OsAlCl6 (space group R-3m) / r2SCAN+rVV10 (remark: not the ground state) / volume per atom: 30.3 Å³ per atom
ordered Ta0.5Nb0.5Pd (space group No. 123) / HSE12s / calculated band gap: 0.00 eV
Rb3KI4Br2Cl2 (space group No. 1) / HSE06 / effective mass of electrons: 0.86 m_0
cubic gallium antimonide, -1.5% biaxial strain parallel to (110) / PET-OMat-S+D3(BJ) (machine-learned potential) / directionally averaged lattice thermal conductivity κL at 300 K: 25.62 W m-1 K-1 / average lattice thermal conductivity of the isotopically pure crystal at 300 K: 26.35 W m-1 K-1 [lab value: unstrained GaSb (F-43m): thermal conductivity 36 W/(m K) (300 K, handbook value)]
ZnAgSbO4 (space group No. 82) / r²SCAN / volume per atom: 16.2 Å³ per atom
WPbO3 (space group No. 221) / r²SCAN / volume per atom: 12.8 Å³ per atom
BaCa2Y (space group P4/mmm) / MACE-MPA-0 (machine-learned potential) (remark: doubtful: it relaxed to a cell whose proportions differ from the given one's by over 8%) / lowest q = 0 optical phonon frequency ν_opt (minus sign if imaginary): 51.46 1/cm
Cd2MgSTe2 (space group No. 156) / PET-MAD-S 1.6 (machine-learned potential) / Voigt–Reuss–Hill shear modulus: 15.25 GPa / Hill-averaged Young's modulus: 40.81 GPa / c11: 64.40 GPa / c12: 29.91 GPa / c13: 28.30 GPa / c33: 76.17 GPa
BiInCdMg (space group No. 47) / HSE12s / volume per atom: 25.7 Å³ per atom
RhMnTiGe (space group No. 216), +0.8% biaxial strain parallel to (001) / r²SCAN / strain energy: 2.119 meV/atom / average in-plane stress (σxx + σyy)/2 (tensile > 0): 3.208 GPa
ordered Hf1.5Zr0.5Rh (space group No. 123) / HSE06 / volume per atom: 19.0 Å³ per atom
AgBa2RbBr6 (space group No. 146) / GGA-PBEsol (remark: doubtful) / direction-averaged hole mass mh (harmonic mean): 4.519 m_0